cubic TiFe₂Si (space group Fm3̄m) / r2SCAN / average volume per atom: 11.2 Å^3/atom
rhombohedral Co₅Si₂ (space group R3̄m) / r2SCAN / average volume per atom: 10.6 Å^3/atom
cubic Al₂BeO₄ (space group Fd3̄m) / r2SCAN / average volume per atom: 8.1 Å^3/atom [expt.: Al2BeO4 (Pnma): volume 8.16 Å³/atom (diffraction)]
full-Heusler MnNi₂Sb / r2SCAN / average volume per atom: 13.7 Å^3/atom [expt.: volume 13.50 Å³/atom (diffraction)]
LaMnSbO (space group P4/nmm) / PBE / average volume per atom: 21.3 Å^3/atom
orthorhombic MgLi₂F₄ (space group Imma) / r2SCAN / average volume per atom: 10.0 Å^3/atom
rhombohedral BaZnC₂O₆ (space group R3̄c) / r2SCAN / average volume per atom: 12.4 Å^3/atom
trigonal Co₃MnSi₂ (space group P3̄m1) / r2SCAN / average volume per atom: 10.8 Å^3/atom
9R-CoCsF₃ / r2SCAN / average volume per atom: 16.5 Å^3/atom [expt.: volume 16.69 Å³/atom (diffraction)]
YMnAsO (space group I4mm) / r2SCAN+rVV10 / average volume per atom: 18.0 Å^3/atom
tetragonal FeAg₂F₆ (space group P4₂/m) / r2SCAN+U / average volume per atom: 14.7 Å^3/atom
hexagonal Y₂CBr (space group P6₃/mmc) / r2SCAN / average volume per atom: 20.8 Å^3/atom
tetragonal BaLi₂Cl₄ (space group I422) / r2SCAN / average volume per atom: 25.1 Å^3/atom
CaYMn2Si2 (space group P4mm) / r2SCAN / average volume per atom: 19.9 Å^3/atom
Mn2Co3Ni2Ga (space group P4mm) / r2SCAN / average volume per atom: 11.8 Å^3/atom
K3MoO4F (space group R3m) / r2SCAN / average volume per atom: 18.2 Å^3/atom